Calculations on In6NP4As (R3, no. 146) (+1% biaxial strain in the (0001) plane) with DFT (LDA) yield a V/N of 23.6 Å³/atom.

As measured, unstrained AlSb (F-43m) has a volume of 28.86 Å³/atom (diffraction). With rSCAN, we obtain for wurtzite AlSb (P63mc) (+0.75% biaxial strain in the (0001) plane) a V/N of 29.8 Å³/atom.

With DFT-PBEsol, we obtain for Co2NiCu3Sn6 (R-3, no. 148) (at 16 GPa) a V/N of 15.6 Å³/atom.

With rev-vdW-DF2, we obtain for RhPd5 (P4/mmm, no. 123) (-1% biaxial strain in the (100) plane) a V/N of 14.6 Å³/atom.

Calculations on InAlGa2As4 (Amm2, no. 38) with DFT-PBEsol yield a V/N of 24.0 Å³/atom.

Measurements on unstrained In (I4/mmm) find a volume of 25.49 Å³/atom (diffraction). Calculations on face-centered tetragonal indium (-1% uniaxial strain along [001]) with DFT (r2SCAN) yield a V/N of 26.1 Å³/atom.

Experimentally, unstrained MgCu2SiS4 (Pmn21) has a volume of 18.83 Å³/atom (293 K, diffraction). With DFT (LDA), we obtain for MgCu2SiS4 (I-42m, no. 121) (+0.75% biaxial strain in the (001) plane) a V/N of 17.9 Å³/atom.

With hybrid DFT (HSE06), we obtain for Hg5Se4Te (R-3m, no. 166) a V/N of 24.4 Å³/atom.

Calculations on Y3As2 (R-3m, no. 166) with HSE12s yield a V/N of 28.0 Å³/atom.

With DFT (LDA), we obtain for CdMgSTe (Pmm2, no. 25) (-1.5% biaxial strain in the (100) plane) a V/N of 27.6 Å³/atom.

Experimentally, GaN (P63mc) has a volume of 11.52 Å³/atom (diffraction). With GFN1-xTB (tight binding), we obtain for gallium nitride a V/N of 13.0 Å³/atom.

Calculations on Be2Ge2PBi3 (C2, no. 5) with DFT (r2SCAN) yield a V/N of 25.0 Å³/atom.

With MS-PBEl, we obtain for VMo (Pm-3m) a V/N of 14.3 Å³/atom.

Calculations on InGa3Bi4S4 (P1) with HSE06+D3(BJ) yield a V/N of 25.8 Å³/atom.

Calculations on Ag2Al2SO3 (Pc) with MACE-MPA-0 (machine-learned potential) yield a V/N of 15.0 Å³/atom.

Calculations on Cd3ZnSTe3 (R3m, no. 160) with MACE-MPA-0 (machine-learned potential) yield a V/N of 32.3 Å³/atom.